Simulation summary

r²SCAN run on Ta4NbWP6 in Imm2, neutral missing P atom (next to 1 Nb and 5 Ta), 36-atom cell, from the pure elements finished: E_f = 4.6 eV
PET-OMat-S (machine-learned potential) run on TiWSi4 in C2/m (remark: without LO-TO splitting) finished: highest-frequency Γ mode without LO–TO splitting = 429 cm⁻¹
GGA-PBEsol run on Hf5Co4Zn in P4/mmm finished: E_f = -0.3 eV/atom
GGA-PBEsol run on Rh3Co in P63/mmc, Au substituting for Rh, 1 in 18 (remark: doubtful: two programs disagree under PBEsol) finished: DOS within ~0.4 eV of E_F = 1.320 states/eV per atom, net spin magnetisation per cell = 19.7 μ_B, maximum local spin moment = 1.986 μ_B
MACE-MPA-0 (machine-learned potential) run on PtHg in P4/mmm, (110) surface, 4.2 Å film finished: surface energy γ = 0.7 J m-2
GGA-PBEsol run on NbMnPt14 in P4/mmm, neutral missing Pt atom (site 2 of 5), 32-atom cell (remark: doubtful) finished: net spin magnetisation per cell = 7.584 μ_B
r²SCAN run on In2Ga3Al3P8 in Pm, Si substituting for Al (site 2 of 3), 1 in 6 finished: substitution energy E_sub = 2.2 eV
HSEsol run on Ag5Cu in P4/mmm, neutral missing Cu atom, 24-atom cell finished: DOS within ~0.4 eV of E_F = 0.237 states/eV per atom
WC run on K2H2FeOF5 in C2/c finished: maximum local spin moment = 4.121 μ_B
HSE12+SOC run on Cd2ZnS2Te in Imm2, (010) surface, 4.2 Å film finished: E_vac − E_CBM = 3.1 eV
N12 run on Pd6SnTe2 in Cm finished: DOS within ~0.4 eV of E_F = 0.466 states/eV per atom
HSE run on In3AsSSe2 in Pmn21 finished: lattice parameter a = 4.149 Å, cell length b = 16.73 Å, cell parameter along the c axis = 5.976 Å, volumetric mass density = 4.879 g cm⁻³, average nearest-neighbour interatomic distance = 2.542 Å, shortest interatomic distance d_min = 2.502 Å
r²SCAN run on cubic Pt3Al(311), 5.8 Å film (remark: doubtful: the cells may differ in a second way, such as a distortion that only some of them made, so their differences needn't come from the stated change) finished: average nearest-neighbour interatomic distance = 2.543 Å, geometric slab thickness excluding atomic radii = 4.522 Å, shortest interatomic distance d_min = 2.423 Å
GGA-PBEsol run on GdP(001) in Fm-3m, 11.3 Å film (remark: doubtful) finished: spin polarization near the Fermi level = 49.71 %
GGA-PBEsol run on RbKCl2 in Fm-3m finished: K_0 = 22 GPa [measured: K0.5Rb0.5Cl (alloy, rock salt, Fm-3m): bulk modulus = 16.9 GPa (300 K, adiabatic, from single-crystal constants, resonance)]
r²SCAN run on Cu4Zn4Al in I4/mmm finished: lattice parameter a = 7.828 Å, cell parameter along the c axis = 3.762 Å
GGA-PBEsol run on NaLiCaBr4 in Cm finished: reciprocal of the direction-averaged inverse hole effective mass = 2.498 m_e, shear modulus (VRH average) = 6.43 GPa, Young's modulus (Voigt–Reuss–Hill average) = 16.83 GPa, maximum zone-centre vibrational frequency of the computational cell = 265.2 cm⁻¹, E_mix (ref. Li2CaBr4 and Na2CaBr4, both C2/m) = 8.523 meV atom⁻¹, ν_VRH = 0.309
HSE06+D3(BJ) run on Nb2CSe2 in P-3m1 finished: DOS within ~0.2 eV of E_F = 0.175 states/eV per atom
r²SCAN run on RbGdSe2 in R-3m finished: volume per atom = 31 Å³ per atom [measured: volume = 30.84 Å³/atom (153 K, diffraction)]
BLYP run on TaRuCoZn in F-43m, (110) surface, 16.9 Å film finished: DOS within ~0.2 eV of E_F = 0.455 states/eV per atom
PET-OMat-S (machine-learned potential) run on Ti4VCrN6 in C2/m, neutral N interstitial, 24-atom cell, from the pure elements finished: E_f = 3.3 eV
MVS run on Mg2HgSe3(010) in Cc, 12.7 Å film finished: VBM depth below vacuum = 6.6 eV
mBEEF run on RuIr2Co in I-4m2, Ag substituting for Ir (site 1 of 2), 1 in 16 finished: DOS within ~0.4 eV of E_F = 0.955 states/eV per atom, spin polarization near the Fermi level = 8.41 %, net spin magnetisation per cell = 16.47 μ_B
r2SCAN+SOC run on RhPtPdSn in Pmmm, neutral Pt vacancy, 32-atom cell finished: DOS within ~0.4 eV of E_F = 0.750 states/eV per atom
SevenNet-l3i5 (machine-learned potential) run on Ta3Nb2CN4 in P3m1, neutral N-on-C antisite, 40-atom cell, from the pure elements finished: E_f = -2.4 eV
MACE-MPA-0 (machine-learned potential) run on Rh4PtGa5 in P4/mmm finished: second-order elastic constant C44 = 47.95 GPa, ν_VRH = 0.416, longitudinal wave speed c_L in a polycrystal = 4.514 km/s, aggregate shear-wave velocity V_S = 1.715 km/s, θ_D from elastic constants = 239.1 K
WC run on MgCu2SiS4 in I-42m, Sb substituting for Si, 1 in 4 (remark: doubtful: it includes the strain energy of another functional's geometry) finished: substitution energy E_sub = 2.5 eV
r2SCAN-L run on ScPdP in P-62m finished: DOS within ~0.2 eV of E_F = 0.155 states/eV per atom
PET-OMAD-S (machine-learned potential) run on Hf2PdSi2 in C2/m, Ge substituting for Si (next to 5 Hf, 3 Pd and 1 Si), 1 in 12 finished: substitution energy E_sub = 0.5 eV
GGA-PBEsol run on Al(11-20) in R-3m, 11.4 Å film finished: work function φ = 4.2 eV [measured: Al (phase not stated): work function = 4.3 eV (typical, very clean surface)]
DFT-LDA run on La5CSe4 in I4, neutral La interstitial, 40-atom cell finished: DOS within ~0.4 eV of E_F = 0.437 states/eV per atom
GGA-PBEsol run on inverse Heusler Fe2CoGe, Mo substituting for Co, 1 in 8 finished: substitution energy E_sub = 0.9 eV